How well do first-principles methods describe α-TiO?

Volume: measured: 10.80 Å³/atom (diffraction) | calculated: GGA-PBEsol 10.44 Å³/atom; MACE-MPA-0 (machine-learned potential) 10.85 Å³/atom; GGA-PBE 10.9 Å³/atom; r2SCAN+rVV10 10.62 Å³/atom; SevenNet-l3i5 (machine-learned potential) 10.87 Å³/atom; CHGNet 0.3.0 (machine-learned potential) 11.01 Å³/atom; LDA 10.19 Å³/atom; SevenNet-0 (machine-learned potential) 10.8 Å³/atom; r²SCAN 10.7 Å³/atom; WC 10.54 Å³/atom
Formation energy: measured: -542.6 kJ/mol, or -2.812 eV/atom (formation enthalpy, 298 K, Kubaschewski thermochemical tables); -519.61 kJ/mol, or -2.6927 eV/atom (formation enthalpy, s-A (low-temperature), 298 K); -542.66 kJ/mol, or -2.8121 eV/atom (formation enthalpy, alpha) | calculated: SevenNet-l3i5 (machine-learned potential) -2.499 eV/atom; r2SCAN+rVV10 -2.806 eV/atom; GGA-PBEsol -2.67 eV/atom; r²SCAN -2.75 eV/atom; LDA -2.974 eV/atom; MACE-MPA-0 (machine-learned potential) -2.582 eV/atom; SevenNet-0 (machine-learned potential) -2.478 eV/atom; GGA-PBE -2.574 eV/atom; WC -2.721 eV/atom
Density: measured: 4.93 g/cm³ (α, monoclinic, theoretical density) | calculated: r²SCAN 4.95 g/cm³; GGA-PBEsol 5.08 g/cm³; r2SCAN+rVV10 4.99 g/cm³; LDA 5.204 g/cm³